DFT results

AgAlSe2 (space group P-4m2), biaxially strained by +0.75% in the (001) plane; RS-DDH; calculated VBM–CBM gap: 1.7 eV [experiment: unstrained AgAlSe2 (I-42d): band gap = 2.55 eV]
Ti6IrPd (space group I4/mmm); DFT (PBEsol); calculated VBM–CBM gap: 0.0 eV
YZr2N3 (space group I4/mmm), biaxially strained by -0.5% in the (001) plane; hybrid DFT (HSE06); calculated VBM–CBM gap: 0.0 eV
MgCdTe2 (space group P-4m2), biaxially strained by -1.5% in the (001) plane; TASK; calculated VBM–CBM gap: 2.9 eV
CdHgZn2Te4 (space group P3m1); GW (G0W0 from r²SCAN); calculated VBM–CBM gap: 1.2 eV
In3AlP3Sb (space group Pmm2); optB88-vdW; calculated VBM–CBM gap: 0.3 eV
thortveitite-type Lu2Si2O7; hybrid DFT (HSE06); calculated VBM–CBM gap: 6.5 eV [experiment: optical gap = 7.15 eV (10 K, exciton peak in synchrotron VUV luminescence excitation)]
AlB3N4 (space group P-43m), under 16 GPa pressure; GLLB-SC; calculated VBM–CBM gap: 5.9 eV